Compound  Symmetry  expt.  Theory  Result
YCuMgS3  Cmcm  -  HSE06  volume 18 Å³ per atom
orthorhombic LuAlB4  Cmmm  -  PBE  density 6.90 g/cm³; energy above competing phases -37 meV/atom; cohesive energy 5.91 eV/atom; states at Fermi level 0.12 per eV per atom
rhombohedral GeAs2Te4  R-3m  density = 6.26 g/cm³ (trigonal, X-ray density)  r2SCAN+rVV10  density 6.74 g/cm³; energy above competing phases 168 meV/atom; cohesive energy 2.74 eV/atom; states at Fermi level 0.40 per eV per atom
orthorhombic Sr2CuCoO4  Pmmm  -  r2SCAN  calculated least direct gap 0.41 eV
tetragonal HfWTe  P4/nmm  -  r2SCAN+rVV10  density 12.53 g/cm³; energy above competing phases 238 meV/atom; cohesive energy 6.19 eV/atom; states at Fermi level 0.26 per eV per atom
bromellite (beryllium oxide)  -  volume = 6.90 Å³/atom (diffraction)  PBEsol, at 300 K with vibrations  volume at 300 K with vibrations by PBEsol 6.98 Å³ per atom
triclinic Sr2CoRuO6  P-1  -  r2SCAN  net magnetic moment 0.0 μB per atom
rhombohedral Cu3Au3Ge  R-3m  -  r2SCAN  volume 15 Å³ per atom